* fergusonite LuNbO₄: GGA-PBEsol lattice constant a 6.941 Å, lattice constant b 10.78 Å, lattice constant c 5.026 Å [expt.: a = 6.981, b = 10.827, c = 5.041 Å (single crystal, single-crystal X-ray diffraction, on the paper's own axes)]
* HfLaNO₂ (I2₁2₁2₁), N-site C, 1 in 6: r²SCAN lattice constant a 5.862 Å, lattice constant b 5.904 Å, lattice constant c 8.114 Å, mean distance from the doped site to its 2 nearest neighbours 2.186 Å, change in volume per atom 0.897 %
* Ti4Rh3Co (P4/mmm), Zr substituting for Ti (13-fold site), 1 in 16: r²SCAN lattice constant a 2.984 Å, lattice constant c 13.09 Å, mean distance from the doped site to its 13 nearest neighbours 2.826 Å, change in volume per atom 1.294 %
* Cl₃Pu (P6₃/m): GGA-PBEsol lattice constant a 7.288 Å, lattice constant c 4.155 Å, density 6.089 g/cm³, mean distance to the nearest neighbour 2.835 Å, shortest distance between two atoms 2.835 Å [expt.: a = 7.394, c = 4.243 Å (hexagonal), density = 5.7 g/cm³ (hexagonal, 293 K)]
* L10 AuCu (P4/mmm): r²SCAN lattice constant a 2.837 Å, lattice constant c 3.608 Å, density 14.90 g/cm³, mean distance to the nearest neighbour 2.698 Å, shortest distance between two atoms 2.698 Å [expt.: a = 2.8, c = 3.67 Å (X-ray diffraction); AuCu (tetra-auricupride, P4/mmm): density = 15.03 g/cm³]
* Ca2Rh4AlSi3 (C222): r²SCAN lattice constant a 5.800 Å, lattice constant b 5.802 Å, lattice constant c 9.998 Å
* ordered InTe₀.₂₅Se₀.₃₇₅S₀.₃₇₅ (Pm), In-site Ga (site 3 of 8), 1 in 16: r2SCAN+D3(BJ) lattice constant a 6.945 Å, lattice constant b 4.028 Å, lattice constant c 17.14 Å, mean distance from the doped site to its 4 nearest neighbours 2.530 Å, change in volume per atom -0.995 %
* ordered Cd₀.₅Hg₀.₅S₀.₅Te₀.₅ (P3m1): r²SCAN lattice constant a 4.415 Å, lattice constant c 21.68 Å